Calculated properties

With DFT (LDA), we obtain for GaAl<sub>2</sub>Br<sub>9</sub> (P-3m1) (remark: doubtful) an average DOS within approximately ±0.4 eV of the Fermi level of 0.376 states/eV per atom.
With DFT (LDA), we obtain for Na<sub>4</sub>SSe (P4/mmm) (-2% biaxial strain parallel to (001)) an energy relative to the unstrained structure of 3.439 meV per atom and an average in-plane stress (tensile positive) of -1.271 GPa.
With PET-OMat-S (machine-learned potential), we obtain for VPtTe4 (P-3m1) a formation energy per atom of -0.34 eV/atom.
Calculations on BaTiO3 (Amm2) (+0.5% biaxial strain in the (001) plane) with rigid-ion Morse (force field) (remark: doubtful) yield an energy relative to the unstrained structure of 0.691 meV per atom and an average in-plane stress (tensile positive) of 1.712 GPa.
Calculations on Sn<sub>2</sub>PtSe<sub>6</sub> (P-3m1) (3 GPa) with rev-vdW-DF2 yield a volume of 23.2 A^3/atom.
Calculations on Co<sub>2</sub>PAsSe<sub>6</sub> (Cm) with rev-vdW-DF2 yield a volume of 20.9 A^3/atom.
With DFT-HSE06, we obtain for a 2D slab of platinum disulfide a theoretical min. direct gap of 2.924 eV.
Calculations on ZnSn<sub>3</sub>O<sub>4</sub> (P4mm) with PBE+D3(BJ) yield a theoretical density of 5.863 g/cm^3, a mean distance to the closest neighbouring atom of 2.101 Å, a lattice parameter a of 5.432 Å, a c-axis length of 4.661 Å and a mean bond length between the Zn site and its 4 nearest neighbours of 2.021 Å.
With MACE-MPA-0 (machine-learned potential), we obtain for cubic potassium niobate (-1% biaxial strain parallel to (001)) a lowest zone-centre optic mode frequency (negative when imaginary) of -234.1 cm-1.
Calculations on SrY2CoO5 (Immm) (no spin) with DFT-PBEsol yield an energy relative to the ferromagnetically initialized state of 529.0 meV per Co atom.
Calculations on Ba<sub>2</sub>AgAuBi<sub>2</sub> (P-6m2) (-3% strain applied along the [0001] axis) with DFT-r2SCAN yield a lowest zone-centre optic mode frequency (negative when imaginary) of 34.78 cm-1.
Calculations on klockmannite copper(II) selenide (+1.6% strain applied along the [0001] axis) with DFT-PBEsol yield an average DOS within approximately ±0.4 eV of the Fermi level of 0.325 states/eV per atom, an energy relative to the unstrained structure of 1.899 meV per atom and a uniaxial stress σ (positive in tension) of 2.005 GPa.
Calculations on K<sub>4</sub>AgAuSbAs (Cm) (+0.75% biaxial strain parallel to (001)) with DFT-PBEsol yield a m<sub>e</sub>* of 0.31 m₀.
With rev-vdW-DF2, we obtain for alpha-SnS (Pnma) (remark: doubtful: the k-points may have missed a band edge, or a crossing of bands) a theoretical electronic band gap of 0.91 eV. Experimentally, it has a band gap of 1.01 eV (powder, diffuse reflectance spectroscopy).
With DFT-PBE, we obtain for CsCl-type LaAg (Pm-3m) a theoretical density of 7.294 g/cm^3, a mean distance to the closest neighbouring atom of 3.317 Å, a lattice parameter a of 3.830 Å and a mean bond length between the Ag site and its 8 nearest neighbours of 3.317 Å. Experimentally, it has a = 3.78 Å (CsCl type, 298 K).
Calculations on bridgmanite (magnesium metasilicate) with HSE06@PBE yield a theoretical min. direct gap of 8.288 eV. In the lab, MgSiO3 (enstatite, Pbca) shows a band gap of 8.8 eV (300 K, normal-incidence specular reflectance).
With DFT-PBE, we obtain for tetragonal indium monotelluride (applied [100]–[001] shear of +1.5%) a mean distance to the closest neighbouring atom of 3.048 Å, a distance from indium to the closest atom in its first coordination shell of 2.859 Å and a maximum distance from In to its first-shell neighbors of 3.672 Å.
Calculations on orthorhombic NbW₃GeSi₇ (Imm2) with SevenNet-0 (machine-learned potential) yield a VRH shear modulus G of 57.15 GPa and an aggregate Young's modulus Y (VRH) of 155.9 GPa.
With PBE+D3(BJ), we obtain for 1T-hafnium diselenide (P-3m1) a formation energy per atom of -1.34 eV/atom.
Calculations on Mo<sub>2</sub>S<sub>2</sub>SeTe (P3m1) ((0001)-plane biaxial strain: -3%, cell clamped out of plane) with GW (G0W0 from PBE) yield a theoretical electronic band gap of 0.83 eV.
With DFT-PBEsol, we obtain for Sr<sub>2</sub>HfPbO<sub>6</sub> (I4/m) a volume of 14.0 A^3/atom.
With DFT-PBEsol, we obtain for HfTiVN<sub>3</sub> (P3m1) an average DOS within approximately ±0.2 eV of the Fermi level of 0.477 states/eV per atom.
Calculations on LuRu<sub>3</sub>C (Pm-3m) with DFT (LDA) yield a volume of 13.3 A^3/atom.
With MS2, we obtain for rock-salt ZnO (Fm-3m) a theoretical min. direct gap of 1.988 eV. Experimentally, ZnO (wurtzite, P63mc) has a band gap of 3.37 eV (bulk).
Calculations on trirutile-type lithium hexafluorotitanate with DFT-PBE yield a theoretical density of 2.894 g/cm^3, a mean distance to the closest neighbouring atom of 1.926 Å, a lattice parameter a of 4.719 Å, a c-axis length of 9.059 Å and a mean bond length between the Ti site and its 6 nearest neighbours of 1.891 Å. Experiment gives Li2TiF6 (P42/mnm) a = 4.63, c = 8.935 Å (diffraction).
With PET-OMat-S (machine-learned potential), we obtain for Ga<sub>2</sub>AlNAs<sub>2</sub> (Imm2) a VRH shear modulus G of 49.20 GPa, an aggregate Young's modulus Y (VRH) of 123.4 GPa, a Voigt-Reuss-Hill Poisson ratio ν<sub>VRH</sub> of 0.254, a Vickers hardness predicted by an empirical model of 7.429 GPa, a longitudinal sound velocity v<sub>l</sub> (polycrystalline) of 5.524 km s⁻¹ and a shear sound speed (polycrystalline) of 3.171 km s⁻¹.
With PET-OMAD-S (machine-learned potential), we obtain for InAl<sub>3</sub>Sb<sub>4</sub> (Amm2) (+1% strain applied along the [001] axis) an energy relative to the unstrained structure of 0.483 meV per atom and a uniaxial stress σ (positive in tension) of 0.505 GPa.
With DFT-PBE, we obtain for a sheet of MoTe2 a work function of 4.50 eV.
With WC, we obtain for NbMoN<sub>2</sub> (P-3m1) ((11-20)-plane biaxial strain: +3%, cell clamped out of plane) a theoretical electronic band gap of 0.00 eV.
With PET-MAD-S 1.6 (machine-learned potential), we obtain for NaSr2CBr (P4mm) a formation energy per atom of -0.39 eV/atom.
With rev-vdW-DF2, we obtain for BiTaSe<sub>4</sub> (P-6m2) (-3% biaxial strain parallel to (0001)) an average DOS within approximately ±0.2 eV of the Fermi level of 0.803 states/eV per atom.
Calculations on Ba3CdTa2O9 (P-3m1) (+1.5% biaxial strain in the (0001) plane) with HSE06@PBE yield a theoretical min. direct gap of 5.276 eV.